crystal & symmetry & system & method & remark & result & measured \\
\hline
orthorhombic SnHfS4 & No. 74 & - & GGA-PBE & - & electron effective mass 0.18 m₀ & - \\
(0001) rhombohedral Mo3W surface & No. 166 & 4.6 Å slab & PET-OMat-S (machine-learned potential) & - & specific surface energy 3.12 J/m² & - \\
theta-CuAl2 & - & - & SCAN & - & N(E) within ~0.2 eV of EF 0.326 states/eV per atom & - \\
monoclinic Hg2Cd3Te5 & No. 8 & Bi_Cd center (site 3 of 3), substitution level 1/9 & PBE+D3(BJ) & doubtful & total magnetization of the cell 0.004 Bohr magnetons; maximum site-projected spin moment 0.001 Bohr magnetons & - \\
orthorhombic AlGaAsSb & No. 25 & Sn_Sb center, -3% (001) epitaxial strain ({001} in tetragonal indexing), dopant fraction 1/8 & GGA-PBE & doubtful & energy of substitution 0.94 eV & - \\
HfSn3S8 & P2/m & As substituting for S (site 2 of 4), 12.5% As & DFT-LDA & doubtful & total magnetization of the cell 0.002 Bohr magnetons; maximum site-projected spin moment 0.001 Bohr magnetons & - \\
orthorhombic BaSbBr & No. 43 & - & PET-OMat-S+D3(BJ) (machine-learned potential) & - & compression modulus 26 GPa & - \\
(11-20) hcp yttrium surface & - & 7.2 Å slab & PET-OMat-S (machine-learned potential) & - & specific surface energy 0.91 J/m² & - \\
orthorhombic lead diiodide & No. 64 & 2D sheet, layer number N = 1 & HSE06@PBE & - & E_vac − E_VBM 6.80 eV & - \\
(11-20) 2H-aluminium phosphide surface & - & 5.8 Å slab & WC & doubtful: it includes the strain energy of another functional's geometry & specific surface energy 0.98 J/m² & - \\
HgCd2ZnO4 & P3m1 & - & GGA-PBEsol & - & theoretical VBM–CBM gap 0.00 eV & - \\
rhombohedral boron nitride & - & 2D sheet, N = 4 layers & HSE06@PBE & - & theoretical direct band gap 5.740 eV & BN (hexagonal (layered), P63/mmc): smallest direct gap = 6.42 eV (film, 300 K, photocurrent excitation spectroscopy) \\